{"compound": "Mn6RuPtN2", "space_group": "#123", "system": "ε_biax = +1% in the (110) plane", "method": "PBE", "remark": "doubtful", "electronic DOS in a window of about ±0.2 eV centered on the Fermi energy [states/eV per atom]": 0.699, "spin polarization around the Fermi energy [%]": 15.65, "highest spin moment of any atom [μB]": 3.272, "strain-induced change in total energy [meV per atom]": 2.017, "mean in-plane stress σ∥ (positive = tensile) [GPa]": 3.091}
{"compound": "Ag9InBi2", "space_group": "#187", "method": "PET-OMAD-S (machine-learned potential)", "C44 [GPa]": 11.85}
{"compound": "gallium nitride", "system": "ε_biax = +2% in the (0001) plane", "method": "GFN1-xTB (tight binding)", "strain-induced change in total energy [meV per atom]": 6.670, "mean in-plane stress σ∥ (positive = tensile) [GPa]": 3.982}
{"compound": "SiGe", "space_group": "#194", "method": "AM05", "electronic DOS in a window of about ±0.2 eV centered on the Fermi energy [states/eV per atom]": 0.346, "Fermi velocity averaged over the Fermi surface [10⁵ m/s]": 11.72}
{"compound": "In2AlP2Sb", "space_group": "#119", "method": "PW91", "bulk modulus B [GPa]": 56}
{"compound": "ZrTiNi2Si4", "space_group": "#6", "system": "+4.5% (010) biaxial strain, out-of-plane dimension fixed", "method": "rSCAN", "electronic DOS in a window of about ±0.2 eV centered on the Fermi energy [states/eV per atom]": 0.323}
{"compound": "Al3In", "space_group": "#139", "system": "ε_biax = -1% in the (001) plane", "method": "LDA", "remark": "doubtful: the k-mesh, or the interpolation on it, may be too coarse", "mean atomic volume [Å^3/atom]": 18.0}
{"compound": "RbCuTiN2", "space_group": "#115", "method": "PBEsol", "mean atomic volume [Å^3/atom]": 16.4}
{"compound": "Co2Cu2InAl", "space_group": "#187", "method": "LDA", "remark": "doubtful: it includes the strain energy of another functional's geometry", "formation enthalpy [eV per atom]": 0.03}
{"compound": "Pb2SnTiO6", "space_group": "#87", "system": "ε_biax = -2% in the (100) plane", "method": "PET-MAD-S 1.6 (machine-learned potential)", "mean atomic volume [Å^3/atom]": 12.6}
{"compound": "epsilon-iron monosilicide", "method": "GW (G0W0 from PBEsol)", "remark": "doubtful: the gap is so narrow that the bands may be crossed or inverted", "calculated minimum direct band gap [eV]": 0.149, "experiment": "smallest direct gap = 0.07 eV (cubic FeSi (B20), single crystal, 7 K, spectroscopic ellipsometry)"}
{"compound": "Zn2SeTe", "space_group": "#115", "system": "uniaxially strained by -1% along [110]", "method": "Stillinger-Weber (force field)", "min. optical phonon freq. at Γ (imag. as negative) [cm-1]": 107.6}